Simulation summary

formula & symmetry & case & expt. & method & remark & calculated band gap [eV] \\
\hline
Li₇ONTe & Imma & - & - & r²SCAN & - & 2.91 \\
Au2BrCl & I41md & - & - & r2SCAN+rVV10 & - & 1.86 \\
Tl₄Ba₃O₅ & P3̄m1 & - & - & r2SCAN+rVV10 & - & 1.49 \\
β-lutetium orthoborate & - & - & - & r2SCAN+rVV10 & - & 5.73 \\
HfIBr2 & Amm2 & - & - & HSEsol & - & 0.80 \\
KNa2Sb & Fm-3m & - & band gap 1.0 eV (cubic, AlCu2Mn type, p-type) & HSE06 & - & 1.50 \\
CsCO₂F & Cm & - & - & PBE0 & - & 7.47 \\
KNdRu₄P₄ & C2/m & - & - & PBEsol & 4f levels left out & 0.00 \\
Ag2GeTe3 & Cc & - & Ag2GeTe3 (phase not stated): band gap 0.25 eV (thermal gap, transport) & HSE06 & - & 0.48 \\
BiTeI & P3m1 & - & band gap 0.36 eV (trigonal polar layered, optical spectroscopy) & vdW-DF3-opt2 & - & 1.09 \\
Nd2CuO4 & Cmce & - & - & HSE06 & 4f levels left out & 3.30 \\
PaCo₂Be₂ & I4/mmm & - & - & PBE & - & 0.00 \\
K₂VAsO₅ & Pm & - & - & r²SCAN & - & 1.25 \\
KVTeO₆ & P3 & - & - & HSE06 & - & 3.21 \\
Ti₄CoGeSb₂ & I4/mcm & non-spin-polarized & - & r²SCAN & - & 0.00 \\
Cs₂Rb₂IrO₄ & C2/m & - & - & r²SCAN & - & 1.05 \\
TlAlO₂ & R32 & - & - & r²SCAN & - & 2.98 \\
CuCdBS₃ & Cm & - & - & HSEsol & - & 2.74 \\
RbCaCl3 & R-3c & - & - & HSE06 & - & 6.70 \\
LiMgP & P4̄3m & - & LiMgP (F-43m): optical gap 2.43 eV (taken as a direct gap, at an unstated temperature) & HSEsol & - & 2.18 \\
CaBi₂Te₄ & R3̄m & - & - & HSE06 with spin-orbit coupling & - & 0.13 \\
ScAlSe₃ & C2/m & - & - & r²SCAN & - & 1.37 \\
ordered Sc₂Ga₀.₅Al₀.₅ & P6̄m2 & - & - & PBE & - & 0.00 \\
As₄S & Cmcm & - & - & r²SCAN & - & 0.65 \\